{"formula": "ScIr2In", "sg": "Fm-3m, cubic", "case": "same cell size and shape as ScNi2In", "xc": "r2SCAN", "density of states N(E) averaged over approximately EF ± 0.2 eV [states/eV per atom]": 0.111, "Drude plasma energy ħω_p averaged over directions [eV]": 2.693, "directionally averaged resistivity–mean free path product [10⁻¹⁶ Ω m²]": 50.18}
{"formula": "SrCaMgP2", "sg": "Cmc21", "xc": "LDA", "hole effective mass mh* harmonically averaged over directions [m0]": 0.411}
{"formula": "RbLiZnF6", "sg": "P312, trigonal", "xc": "vdW-DF-C09", "density of states N(E) averaged over approximately EF ± 0.2 eV [states/eV per atom]": 1.434, "Voigt–Reuss–Hill shear modulus [GPa]": 5.24, "E_VRH [GPa]": 14.79, "stiffness matrix element C11 [GPa]": 36.07, "stiffness matrix element C12 [GPa]": 28.81, "stiffness matrix element C13 [GPa]": 22.48}
{"formula": "orthorhombic LaScO3", "sg": "Pnma", "case": "-1.2% uniaxial strain along [010]", "measured": "LaScO3 (Pnma): a = 5.791, b = 8.095, c = 5.68 Å (diffraction, on the paper's own axes); unstrained LaScO3 (perovskite, Pnma): density = 5.786 g/cm³ (from unit-cell volume)", "xc": "r2SCAN", "unit-cell edge length a [angstrom]": 5.815, "unit cell dimension b [angstrom]": 8.000, "lattice parameter c [angstrom]": 5.698, "mass density [g/cm3]": 5.810, "average distance from each atom to its closest neighbor [angstrom]": 2.152, "shortest bond length from Sc to its first coordination sphere [angstrom]": 2.087}